DFT results

compound & symmetry & case & theory & volume per atom [Å3/atom] & measured \\
\hline
W$_{3}$MoSi$_{8}$ & C2/m & under biaxial strain of +3% in the (010) plane & GGA-PBEsol & 14.0 & - \\
InAlS$_{3}$ & P6$_{3}$/mmc & - & PET-OMat-S (machine-learned potential) & 21.1 & - \\
In2BPSb2 & C2/m & - & PET-MAD-S 1.6 (machine-learned potential) & 23.5 & - \\
Cs$_{2}$AgFeCl$_{6}$ & P4/mmm & - & GGA-PBEsol & 26.0 & - \\
InGaTe$_{2}$ & R3m & - & MACE-MPA-0+D3(BJ) (machine-learned potential) & 31.4 & - \\
half-Heusler HfNiSi & - & +2.25% uniaxial strain parallel to [001] & optB86b-vdW & 16.1 & - \\
YLuO$_{3}$ & R32 & under biaxial strain of -2% in the (11$\bar{2}$0) plane & SevenNet-0 (machine-learned potential) & 14.0 & - \\
FePt$_{3}$ & P4/mmm & - & SevenNet-0 (machine-learned potential) & 14.6 & FePt3 (Pm-3m): volume 14.42 Å³/atom (diffraction) \\